Computed values

According to r2SCAN+U, F4LiMo [Pbcn, orthorhombic] has a calculated band gap of 4.51 eV.
According to DFT-r2SCAN, ScSnB2 [P3m1] has a volume of 14.3 Å3/atom.
At the DFT-r2SCAN level, LiAuO2 [C2/m] shows a density ρ of 8.69 g/cm^3, an energy above the convex hull of competing phases of 86 meV per atom and a cohesive energy of the solid of 3.61 eV atom⁻¹.
According to DFT-r2SCAN, Sc3CSb [Pm-3m] has a volume of 18.4 Å3/atom.
According to DFT-r2SCAN, RbNaSi2H6 [Cm] has a magnetic moment per atom of 0.00 μ_B/atom.
According to DFT-r2SCAN, B3GeNa [Cm, monoclinic] has a calculated minimum vertical gap between the valence and conduction bands of 2.66 eV.
According to r2SCAN+rVV10, CsF3Pd [I4/mcm, tetragonal] has a magnetic moment per atom of 0.00 μ_B/atom.
According to DFT-r2SCAN, Li8Pb3Zn5 [P-43m, cubic] has a density ρ of 6.15 g/cm^3, an energy above the convex hull of competing phases of 10 meV per atom, a cohesive energy of the solid of 2.06 eV atom⁻¹ and a N(EF) of 0.18 per eV per atom.
According to DFT-r2SCAN, Li5S7Ta2 [Cm, monoclinic] (spin-unpolarized) has a heat of formation of -1.29 eV atom⁻¹.
At the DFT-r2SCAN level, MgCd2In2 [I4/mmm] shows a density ρ of 6.95 g/cm^3, an energy above the convex hull of competing phases of 27 meV per atom, a cohesive energy of the solid of 1.76 eV atom⁻¹ and a N(EF) of 0.34 per eV per atom.
According to DFT-HSE06, Ba2GaSn3H [P3m1] has a calculated band gap of 0.20 eV.
According to DFT-HSE06, BiHC2O6 [C2, monoclinic] has a calculated minimum vertical gap between the valence and conduction bands of 5.37 eV and a density ρ of 4.57 g/cm^3.
At the DFT-r2SCAN level, H2Mn2Pd [I4/mmm, tetragonal] shows a density ρ of 7.59 g/cm^3, an energy above the convex hull of competing phases of 89 meV per atom, a cohesive energy of the solid of 3.20 eV atom⁻¹ and a N(EF) of 0.21 per eV per atom.
At the DFT-r2SCAN level, D019 Fe3Ga [P63/mmc, hexagonal] shows a calculated band gap of 0.00 eV.
At the DFT-HSE06 level, As2CdSr2 [Cmc21, orthorhombic] shows a volume of 29.1 Å3/atom. Measurements on it find a volume of 28.52 Å³/atom (150 K, diffraction).
According to DFT-r2SCAN, BiBr6Cs2Tl [C2/m, monoclinic] has a heat of formation of -1.38 eV atom⁻¹.